Simulation summary

Cu2NiCo (P4/mmm) by DFT-PBEsol → DOS within ~0.4 eV of EF 1.277 states/eV per atom, DOS spin polarization near EF -71.68 %, highest Γ-point phonon frequency of the simulation cell 295.3 cm^-1, maximum spin magnetic moment on a single atom 1.572 μB
Hf3NbCN3 (Pmm2) by DFT (r2SCAN) (remark: doubtful: the k-mesh, or the interpolation on it, may be too coarse) → DOS within ~0.2 eV of EF 0.285 states/eV per atom
BaO2 (barium peroxide) (Immm) by DFT (r2SCAN) → V/N 18.3 Å³/atom; vs experimental value: BaO2 (I4/mmm): volume 16.52 Å³/atom (diffraction)
Fr2AgGaF6 (Fm-3m), biaxial ε∥ = -1.5%, (111) plane by PET-MAD-S 1.6 (machine-learned potential) → strain energy 1.425 meV per atom, average in-plane normal stress (+ tensile, − compressive) -1.024 GPa
CsSnCO3F (P-6m2) by DFT-PBEsol (remark: without LO-TO splitting) → highest-frequency Γ mode without LO–TO splitting 1412 cm^-1
NaICl (P1) by HISS (remark: without LO-TO splitting) → highest-frequency Γ mode without LO–TO splitting 324 cm^-1
AlInN2 (P-4m2) by PBEsol+D4 → V/N 12.6 Å³/atom
Ti2NbCuAl4 (Pmmm) by DFT (r2SCAN) → formation enthalpy -0.42 eV per atom
MgNi (P4/mmm) by r2SCAN-L → V/N 13.7 Å³/atom
NiAs-type magnesium telluride (P63/mmc) by PBEsol+D3(BJ) → relative energy E_rel (reference: R3m structure) -143.1 meV per atom
CuWS4 (P2/c) by DFT-PBEsol → DOS within ~0.4 eV of EF 0.521 states/eV per atom
Sn2GeS2Se4 (P3m1) by PET-OMAD-S+D3(BJ) (machine-learned potential) (remark: doubtful: it relaxed to a cell whose proportions differ from the given one's by over 8%) → bulk elastic modulus 47 GPa
InAl4P5 (I-4m2) by hybrid DFT (HSE06) → V/N 21.5 Å³/atom
Ga3AlAs4 (Pm) by DFT (r2SCAN) → a-axis lattice constant 6.588 angstrom, lattice constant b 3.999 angstrom, cell parameter along the c axis 6.921 angstrom, theoretical density 4.880 g/cm3, mean NN distance 2.452 angstrom, β (conventional cell) 90.02 °
LaPbSbO6 (P312), at 15 GPa by DFT-PBEsol → V/N 13.3 Å³/atom
Ba2Nb2O7 (C2/m) by SCAN+rVV10 (remark: doubtful: it includes the strain energy of another functional's geometry) → formation enthalpy -3.17 eV per atom
Ca4PCl5 (C2/m), under uniaxial strain of +2% in the [100] direction, other dimensions fixed by WC → strain energy 2.035 meV per atom, uniaxial stress (tension positive) 1.156 GPa
RbK2I3 (P-3m1) by HSE06+BSE → refractive index at λ = 589 nm from the Bethe–Salpeter equation 1.928
MoRu3Si4 (R3) by r2SCAN+SOC → formation enthalpy -0.54 eV per atom
AlBN2 (R3m), under uniaxial strain of +1.5% in the [0001] direction, other dimensions fixed by DFT (r2SCAN) → mean NN distance 1.664 angstrom, shortest Al nearest-neighbour distance 1.806 angstrom, maximum distance from Al to its first-shell neighbors 1.901 angstrom
chalcopyrite magnesium silicon phosphide, uniaxially strained by -1.5% along [001] by DD-r2SCANH → calculated E_gap 2.06 eV; vs experimental value: unstrained MgSiP2 (chalcopyrite, I-42d): band gap 2.03 eV (298 K, pseudodirect, E perpendicular to c, photoconductivity)
MgPd2Al (Fm-3m) by DFT-PBEsol → bulk elastic modulus 139 GPa
CdAlSiN3 (P21) by DFT-PBEsol → bulk elastic modulus 193 GPa
Sn7C (P-43m) by DFT (r2SCAN) (remark: without LO-TO splitting) → highest-frequency Γ mode without LO–TO splitting 427 cm^-1